Simulation summary

[rSCAN] Te₂MoO₉ [Cmmm], with the lattice vectors of W₂MoO₉: computed energy gap = 0.49 eV
[r²SCAN] GeSi9 [I-4m2], -0.8% uniaxial strain along [100]: computed energy gap = 0.67 eV
[PBE+D3(BJ)] ZnSnO₂ [P4mm]: computed energy gap = 1.46 eV
[HSEsol] CdIn₂Se₄ [Fmm2]: computed energy gap = 1.48 eV [observed: CdIn2Se4 (α, P-42m): band gap 1.51 eV (indirect, absorption edge)]
[HSE06] ordered Ge₀.₃₇₅Si₀.₆₂₅ [P3m1], under biaxial strain of -1% in the (0001) plane: computed energy gap = 0.82 eV
[PBEsol] Ti3Al3C5 [P63/mmc], +2% biaxial strain in the (0001) plane: computed energy gap = 0.00 eV
[PBE] GeBi₂Te₄, nanosheet: computed energy gap = 0.96 eV
[PBEsol] InS [Pm3̄m]: computed energy gap = 0.00 eV [observed: InS (orthorhombic, Pnnm): band gap 2.11 eV (single crystal, 10 K, optical absorption)]
[optB88-vdW] Tl₂SnPbI₆ [P4/m], with the lattice vectors of Cs₂SnPbI₆: computed energy gap = 1.31 eV
[GW (G0W0 from PBE)] antifluorite K₂O, +1.6% uniaxial strain parallel to [111]: computed energy gap = 3.24 eV
[GW (G0W0 from PBE)] rock-salt RbBr, -1% uniaxial strain parallel to [001]: computed energy gap = 6.78 eV [observed: unstrained RbBr (Fm-3m): band gap 7.7 eV (single crystal)]
[LDA] Ti₂IrPtSi₄ [Pm], under biaxial strain of +1.5% in the (100) plane: computed energy gap = 0.00 eV
[optB88-vdW] CdMn2GeO6 [P-3m1]: computed energy gap = 0.00 eV
[RPBE] ordered CdS₀.₅Se₀.₅ [Cm]: computed energy gap = 0.91 eV
[LDA (VWN)] WPtSe₄ [P2/m]: computed energy gap = 0.00 eV
[PBEsol] rock-salt SnTe [Fm3̄m], under biaxial strain of -1.5% in the (001) plane: computed energy gap = 0.00 eV [observed: unstrained SnTe (NaCl type, Fm-3m): band gap 0.18 eV (300 K)]